Task: estimate the GGA-PBE result for cubic Sc6Lu2CN in Fm-3m.
Answer: frequency of the lowest Γ-point optical mode (negative values denote imaginary frequencies) 59.39 cm⁻¹

Task: estimate the MACE-MPA-0 (machine-learned potential) result for hexagonal V2InC in P63/mmc.
Answer: mean atomic volume 13.5 A^3/atom

Q: What does GGA-PBE give for Tl3ClBr2 in P-6m2?
A: The computed band gap is 2.13 eV.

Q: What does PET-OMat-S (machine-learned potential) give for CoAgCuAl in I-4m2 (+2% biaxial strain in the (001) plane)?
A: The mean atomic volume is 13.7 A^3/atom.

Q: What does r²SCAN give for cubic K2AgCoF6 in Fm-3m (remark: doubtful: it includes the strain energy of another functional's geometry)?
A: The E_f is -2.36 eV/atom.

Task: estimate the PET-MAD-S 1.6+D3(BJ) (machine-learned potential) result for orthorhombic SiPI in Ima2 (remark: doubtful: it relaxed to a cell whose proportions differ from the given one's by over 8%).
Answer: mean atomic volume 30.4 A^3/atom

Task: estimate the GGA-PBEsol result for orthorhombic LiAgCl2 in Pmn21 (remark: without LO-TO splitting).
Answer: highest-frequency Γ mode without LO–TO splitting 345 cm⁻¹

Q: What does GGA-PBEsol give for YCo5 in P6/mmm (-1.5% biaxial strain in the (0001) plane, other dimensions held)?
A: The net magnetic moment μ is 1.11 μB/atom.
In experiments on unstrained YCo5 (P6/mmm), the saturation moment per atom is 1.283 μB (powder, 4.24 K, magnetization in fields up to 70 kOe).

Q: What does PET-OMAD-S (machine-learned potential) give for Ruddlesden-Popper Sr2TiO4 in I4/mmm (at 5 GPa)?
A: The mean atomic volume is 12.9 A^3/atom.
Measurements on Sr2TiO4 (I4/mmm) at ambient pressure find a volume of 13.58 Å³/atom (diffraction).

Task: estimate the r²SCAN result for trigonal TaNbP2 in P3m1.
Answer: mean atomic volume 16.1 A^3/atom

Task: estimate the rev-vdW-DF2 result for trigonal B2NSb in P-3m1.
Answer: DOS near E_F (about ±0.2 eV) 0.241 states/eV per atom

Task: estimate the LDA result for cubic SrMg in Pm-3m (at 4 GPa) (remark: without LO-TO splitting).
Answer: highest-frequency Γ mode without LO–TO splitting 217 cm⁻¹

Q: What does MS2 give for Ge5O6 in P21/c?
A: The m_h* (harmonic average over directions) is 0.912 m_e.

Task: estimate the LDA result for trigonal Ge3Si5 in P3m1 (+3.38% shear strain between [1-100] and [0001]).
Answer: computed minimum direct band gap 0.386 eV

Task: estimate the GGA-PBEsol result for monoclinic Mg2Zn3O5 in Cm (+3% shear strain between [010] and [001]).
Answer: computed minimum direct band gap 1.477 eV
In the lab, Zn0.6Mg0.4O (alloy, wurtzite, P63mc) shows an optical gap of 4.35 eV (film, 298 K, direct-gap plot, excitonic edge, barrier layer, optical transmittance).

Task: estimate the GGA-PBEsol result for AgCuSnSe3 in Cm (-0.75% uniaxial strain along [100]).
Answer: DOS near E_F (about ±0.2 eV) 0.093 states/eV per atom, strain-induced change in total energy 0.306 meV atom⁻¹ and σ_uniaxial (tensile > 0) -0.471 GPa

Q: What does r2SCAN+rVV10 give for monoclinic BiMnS3 in C2/m?
A: The maximum local spin moment is 3.039 μB.

Q: What does GGA-PBEsol give for tetragonal Sn4ZnSe5 in I4/mmm?
A: The D_calc is 6.172 g/cm³, the mean NN distance is 2.731 angstrom, the lattice parameter along the a axis is 4.169 angstrom, the c lattice constant is 28.95 angstrom and the mean distance between the selenium site and the 6 closest atoms is 2.932 angstrom.

Q: What does PET-OMat-S (machine-learned potential) give for triclinic Na2LiNi3O6 in P-1 (-4.5% biaxial strain in the (010) plane)?
A: The mean atomic volume is 9.2 A^3/atom.

Task: estimate the GGA-PBE result for a free-standing 2D crystal of SnZrF6.
Answer: EA 2.05 eV

Task: estimate the GGA-PBE result for a free-standing 2D crystal of ZrS2 (remark: without LO-TO splitting).
Answer: highest-frequency Γ mode without LO–TO splitting 333 cm⁻¹

Q: What does SevenNet-l3i5 (machine-learned potential) give for NaBrF6 in R-3?
A: The mean atomic volume is 14.1 A^3/atom.

Q: What does PBEsol+D3(BJ) give for Mg3ZnGe2O8 in R-3m?
A: The mean atomic volume is 10.1 A^3/atom.

Task: estimate the GGA-PBEsol result for tetragonal Zr2GeSiO8 in I-4.
Answer: mean atomic volume 10.1 A^3/atom